Computed values

- tetragonal PbHg₂BeS₄ (P4̄2m, no. 111): SCAN photon energy at which the absorption coefficient reaches 10 μm⁻¹ 1.760 eV, R(589 nm) 27.45 %, 589 nm refractive index 3.142, imaginary refractive index (589 nm) 0.407, 193 nm refractive index 1.976, imaginary refractive index (193 nm) 1.639
- RbICl6 (R-3m): DD-RSH-CAM photon energy at which the absorption coefficient reaches 10 μm⁻¹ 4.106 eV, R(589 nm) 13.00 %, 589 nm refractive index 2.128, imaginary refractive index (589 nm) 0.000, 193 nm refractive index 1.634, imaginary refractive index (193 nm) 1.808
- monoclinic BeMg₅S₃Te₃ (Cm, no. 8): PBEsol photon energy at which the absorption coefficient reaches 10 μm⁻¹ 3.370 eV, R(589 nm) 20.80 %, 589 nm refractive index 2.677, imaginary refractive index (589 nm) 0.001, 193 nm refractive index 1.828, imaginary refractive index (193 nm) 2.138
- 3R-CuLaO₂: PBEsol0 photon energy at which the absorption coefficient reaches 10 μm⁻¹ 4.972 eV, R(589 nm) 12.05 %, 589 nm refractive index 2.063, imaginary refractive index (589 nm) 0.000, 193 nm refractive index 1.846, imaginary refractive index (193 nm) 0.904
- monoclinic TiCuTlSe₃ (P2₁/m, no. 11): BEEF-vdW photon energy at which the absorption coefficient reaches 10 μm⁻¹ 1.170 eV, R(589 nm) 40.62 %, 589 nm refractive index 3.487, imaginary refractive index (589 nm) 1.832, 193 nm refractive index 1.410, imaginary refractive index (193 nm) 1.710
- ramsdellite TiO₂: r²SCAN photon energy at which the absorption coefficient reaches 10 μm⁻¹ 3.371 eV, 589 nm refractive index 2.613, imaginary refractive index (589 nm) 0.000, 193 nm refractive index 2.041; vs measured: TiO2 (orthorhombic): refractive index = 2.586 (293 K)
- monoclinic SnAg₄SiS₂Te₄ (Cm, no. 8): HSE06 photon energy at which the absorption coefficient reaches 10 μm⁻¹ 1.562 eV, R(589 nm) 21.89 %, 589 nm refractive index 2.668, imaginary refractive index (589 nm) 0.457, 193 nm refractive index 2.023, imaginary refractive index (193 nm) 1.838
- kesterite-type ZnCu₂GeS₄: mBEEF photon energy at which the absorption coefficient reaches 10 μm⁻¹ 1.896 eV, R(589 nm) 30.89 %, 589 nm refractive index 3.145, imaginary refractive index (589 nm) 1.010, 193 nm refractive index 2.765, imaginary refractive index (193 nm) 1.172; vs measured: refractive index = 2.65 (at 886 nm, variable-angle spectroscopic ellipsometry)
- trigonal MgBa₂H₆ (P3̄m1, no. 164): TASK photon energy at which the absorption coefficient reaches 10 μm⁻¹ 5.223 eV, R(589 nm) 10.06 %, 589 nm refractive index 1.929, imaginary refractive index (589 nm) 0.000, 193 nm refractive index 2.309, imaginary refractive index (193 nm) 1.039
- monoclinic GaCuBr₄ (C2, no. 5): GW (G0W0 from HSE06) photon energy at which the absorption coefficient reaches 10 μm⁻¹ 4.680 eV, R(589 nm) 10.44 %, 589 nm refractive index 1.955, imaginary refractive index (589 nm) 0.000, 193 nm refractive index 2.594, imaginary refractive index (193 nm) 0.107
- Ca9Te2SeC9 (P-62m): DD-RSH-CAM photon energy at which the absorption coefficient reaches 10 μm⁻¹ 3.107 eV, R(589 nm) 18.46 %, 589 nm refractive index 2.506, imaginary refractive index (589 nm) 0.000, 193 nm refractive index 2.331, imaginary refractive index (193 nm) 1.242
- triclinic W₂CuYO₈ (P1̄, no. 2): r²SCAN photon energy at which the absorption coefficient reaches 10 μm⁻¹ 1.997 eV, 589 nm refractive index 2.814, 193 nm refractive index 1.825, imaginary refractive index (193 nm) 1.270